DFT results

We ran DFT-HSE06 on the (11-20) surface of BaGeAs in P-6m2 (4.6 Å film) (remark: doubtful: it includes the strain energy of another functional's geometry) and found that its γ$_{surf}$ is 0.36 J/m2.
When Hg substituting for Cd in Cu2CdGeSSe3 in P1 (1 in 5) is calculated with DFT-PBEsol, the substitution energy E$_{sub}$ is 0.70 eV.
We ran DFT-HSE06 on a neutral iodine self-interstitial (Iᵢ) in Zn₃AsBr₂I in No. 6 (28-atom simulation cell, with respect to the elemental phases) (remark: doubtful: it includes the strain energy of another functional's geometry) and found that its E$_{f}$ is 1.66 eV.
When the (110) surface of Zr4CN3 in P4/mmm (9.2 Å film) is calculated with DFT (LDA), the E$_{vac}$ − E$_{F}$ is 2.90 eV.
When V$_{Ru}^{0}$ (site 1 of 4) in Al$_{4}$IrNiRu$_{4}$ in P4mm (40-site supercell) is calculated with DFT-HSE06, the near-Fermi-level density of states (DOS, window half-width ≈ 0.4 eV) is 0.493 states/eV per atom.
We ran PBEsol+DMFT on WC-type NNb and found that its maximum PM-phase persistent d-shell moment is 0.000 Bohr magnetons and its instantaneous d-shell moment (maximum over sites) is 1.567 Bohr magnetons.
We ran DFT-r2SCAN on Ba$_{2}$BiCaNa$_{3}$Sb$_{2}$ in Amm2 and found that its CBM effective mass is 0.35 m_e.
We ran DFT-PBEsol on ordered In$_{0.5}$Al$_{0.5}$P in I$\bar{4}$2d and found that its theoretical largest gap near E$_{F}$ is 1.556 eV and its theoretical E$_{gap}$ (HOMO-LUMO) is 1.556 eV. In experiments on In0.5Al0.5P (alloy, F-43m), the smallest direct gap is 2.69 eV (film, 5 K).
We ran DFT-PBEsol on a (110) film of PbZrF6 (about 9 Å thick, with Cl for the outermost F) and found that its mean nearest-neighbor separation is 2.175 Å, its distance between the outermost atomic planes is 9.737 Å and its nearest-neighbor distance between a substituted site and the rest of the film is 2.531 Å.
We ran DFT-r2SCAN on W$_{Nb}$ in L12 Ir$_{3}$Nb (1 out of 8) and found that its cell parameter a is 3.900 Å, its mean dopant–neighbour distance over the 12 closest atoms is 2.737 Å and its volumetric strain based on volume per atom is -0.264 %.
We ran DFT-HSE06 on Se$_{Te}$ in FrTe in Pbam (1 out of 16) and found that its theoretical largest gap near E$_{F}$ is 1.838 eV and its theoretical E$_{gap}$ (HOMO-LUMO) is 1.838 eV.
We ran optB88-vdW on CaLaIrZn in C2 and found that its near-Fermi-level density of states (DOS, window half-width ≈ 0.4 eV) is 0.661 states/eV per atom.
When Cd$_{In}$ in AlIn$_{2}$Sc$_{3}$ in P4/mmm (1 out of 8) is calculated with DFT-PBEsol, the substitution energy E$_{sub}$ is 0.30 eV.
When the (110) GeHfO$_{4}$ surface in I4$_{1}$/amd (11.8 Å thin film) is calculated with DFT-PBEsol, the theoretical band gap is 3.46 eV.
When Al$_{2}$As$_{2}$KORb in P$\bar{1}$ is calculated with DFT-PBEsol, the ΔH$_{f}$ is -1.14 eV atom⁻¹.
We ran vdW-DF-C09 on the (11-20) surface of SrAg2Te2 in P-3m1 (13.9 Å film) and found that its EA is 3.13 eV.
We ran DFT-PBEsol on the (100) surface of Ba2CoB2O6 in C2/m (12.5 Å film) (remark: not the ground state) and found that its valence band maximum below the vacuum level is 2.74 eV.
We ran DFT-HSE06 on Cl$_{N}$ in c-BN (1 out of 16) and found that its theoretical largest gap near E$_{F}$ is 3.388 eV and its theoretical E$_{gap}$ (HOMO-LUMO) is 0.000 eV. As measured, undoped BN (cubic, F-43m) has a band gap of 6.0 eV (uncertainty 0.5 eV, X-ray emission spectra).
We ran DFT-PBEsol on the (110) Ag$_{2}$AsMn$_{2}$S$_{6}$ surface in C2/m (10.1 Å thin film) (remark: not the ground state) and found that its total magnetic moment per atom is 0.48 μB per atom.
We ran r²SCAN-L on O$_{5}$PPdSr in C2/c (remark: doubtful: a missing or small moment may come from starting with too little spin, or none) and found that its near-Fermi-level density of states (DOS, window half-width ≈ 0.4 eV) is 0.498 states/eV per atom.
When ordered Mg$_{0.5}$Cd$_{0.25}$Zn$_{0.25}$O in Cm is calculated with DFT-HSE06, the shortest nearest-neighbor distance is 1.954 Å.
When N$_{6}$Zn in C2 is calculated with TPSS (remark: doubtful: it includes the strain energy of another functional's geometry), the ΔH$_{f}$ is 0.49 eV atom⁻¹. In experiments on N6Zn (phase not stated), the formation enthalpy is 52 kcal/mol (298.15 K).
When LaMg$_{2}$Si$_{2}$ in P4/mmm is calculated with DFT-r2SCAN, the near-Fermi-level density of states (DOS, window half-width ≈ 0.4 eV) is 0.318 states/eV per atom.
When monoclinic HO$_{2}$Tb is calculated with DFT-PBEsol, the shortest nearest-neighbor distance is 0.979 Å.